Calculated properties

Al2S3 [R-3c], +3% biaxial strain in the (0001) plane, other dimensions held by GGA-PBE => softest optical mode frequency at q = 0 (negative if unstable) 155.2 cm^-1, mean high-frequency relative permittivity 7.354
MnLa2Se2Te2, 2D sheet by HSE => IP 6.58 eV
W3MoS6Te2 [Pm], +0.75% biaxial strain in the (001) plane by PBE0@PBE => computed direct gap Eg,dir 2.570 eV
CoCu2 [P-3m1, trigonal] by MACE-MPA-0 (machine-learned potential) => elastic constant C44 54.87 GPa, polycrystalline Poisson's ratio ν (Hill average) 0.307, aggregate compressional wave velocity VP 5.167 km s⁻¹, transverse elastic wave velocity in the polycrystal 2.726 km s⁻¹, ΘD (elastic) 401.4 K
CoO (cobalt(II) oxide) [I-4m2, tetragonal], sheared by +2.4% between the [110] and [001] axes by LDA+U => net magnetization 0.00 μB per atom
Cu4In [P-6m2] by r²SCAN => N(E) within ~0.2 eV of EF 0.262 states/eV per atom
TiN [F-43m] by WC => N(E) within ~0.2 eV of EF 0.427 states/eV per atom, mean carrier speed at the Fermi energy 5.138 10⁵ m/s, isotropic shear modulus μ (Hill approximation) 85.18 GPa, VRH Young's modulus 225.7 GPa, total energy with respect to the NaCl-type structure 370.2 meV per atom; vs lab value: TiN (Fm-3m): shear modulus 176.2 GPa, Young's modulus 440 GPa
TiGe [Fm-3m, cubic] by SCAN => E_f -0.57 eV/atom
Zn6PAs3 [R-3m, rhombohedral] by GGA-PBE => E_f 0.02 eV/atom
PtMoSeTe3, 2D sheet by HSE => computed E_gap 0.00 eV
CdSnGe2O7 [C2, monoclinic], -2.4% biaxial (001) strain at constant perpendicular cell length by r²SCAN (remark: doubtful) => energy difference ΔE with respect to the unstrained lattice 15.44 meV per atom
rock-salt NaF [Fm-3m] by MACE-MPA-0+D3(BJ) (machine-learned potential) => isotropic shear modulus μ (Hill approximation) 26.95 GPa, VRH Young's modulus 64.01 GPa, elastic constant C11 84.33 GPa, elastic constant C12 9.02 GPa, elastic constant C44 21.50 GPa, polycrystalline Poisson's ratio ν (Hill average) 0.187; vs lab value: shear modulus 30.7 GPa, Young's modulus 76 GPa, C11 97 GPa (NaCl type, single crystal, 300 K), C12 24.4 GPa (single crystal, 298 K), C44 28.1 GPa (rocksalt), Poisson's ratio 0.234 (298.15 K)
Na6Cl5Br [Cmmm, orthorhombic] by SevenNet-l3i5 (machine-learned potential) => softest optical mode frequency at q = 0 (negative if unstable) 61.69 cm^-1
CdGa2S4 (cadmium thiogallate) [Fd-3m, cubic] by PET-MAD-S 1.6+D3(BJ) (machine-learned potential) => isotropic shear modulus μ (Hill approximation) 26.81 GPa, VRH Young's modulus 72.80 GPa, elastic constant C11 97.95 GPa, elastic constant C12 79.05 GPa, elastic constant C44 52.10 GPa, polycrystalline Poisson's ratio ν (Hill average) 0.358
Na2MgCd [P63/mmc], +4.5% uniaxial strain along [1-100], other dimensions held by DFT-LDA => softest optical mode frequency at q = 0 (negative if unstable) 36.86 cm^-1
Mg10TlAs [Amm2] by PBE+D3(BJ) => N(E) within ~0.4 eV of EF 0.396 states/eV per atom